First-principles data

At the HSE06 level, HgCs2Se2 (C2/m, No. 12) (on the lattice of Cs2HgPo2) (remark: doubtful: a control may not isolate what it is meant to, or may not be quite as described) shows a calculated E_gap of 2.76 eV. As measured, unstrained HgCs2Se2 (Pbam) has an optical gap of 2.9 eV (powder, diffuse reflectance onset).
At the LDA level, AuPd2Fe (P4/mmm, No. 123) (spins parallel) shows a calculated E_gap of 0.00 eV.
At the HSE12s level, Ti6AlGa2N3 (C2/m) (C2/m order with 67% unlike pairs) shows a calculated E_gap of 0.00 eV.
According to HSE06, a sheet of CrOCl (-1% uniaxial strain in its plane, at right angles to a shortest lattice vector) has a calculated E_gap of 3.37 eV.